According to HSE06, CuZnTiO4 (space group No. 91) has a formation energy of -2.0 eV/atom.
According to r2SCAN+rVV10, LiScHfZrS6 (space group No. 5) has a formation energy of -1.9 eV/atom.
According to r2SCAN, GdHf16Ta(CN2)9N18 (space group No. 143) has a formation energy of -1.3 eV/atom.
At the r2SCAN+rVV10 level, Cu2Mg8S9 (space group No. 162) shows a formation energy of -1.4 eV/atom.
Experimentally, V2O5 (Pmmn) has a formation enthalpy of -373 kcal/mol (298 K). At the HSE06 level, V2O5 (space group No. 129) shows a formation energy of -2.4 eV/atom.
At the HSE06 level, GaTaO4 (space group No. 109) shows a formation energy of -2.5 eV/atom.
According to r2SCAN, Zn2PtO4 (space group No. 8) has a formation energy of -1.2 eV/atom.
In the lab, YPt3 (Pm-3m) shows a formation enthalpy of -347.6 kJ/mol (direct synthesis calorimetry). According to r2SCAN, L12 YPt3 (space group No. 221) has a formation energy of -1.1 eV/atom.
According to r2SCAN, DyGaO3 (space group Pnma) has a formation energy of -3.0 eV/atom.
According to r2SCAN, AlRhF6 (space group No. 74) has a formation energy of -2.8 eV/atom.
At the r2SCAN+U+rVV10 level, Co9ReO4(OH)17 (space group No. 156) shows a formation energy of -1.2 eV/atom.
According to r2SCAN, CaLa2Y2W2O12 (space group No. 12) has a formation energy of -3.3 eV/atom.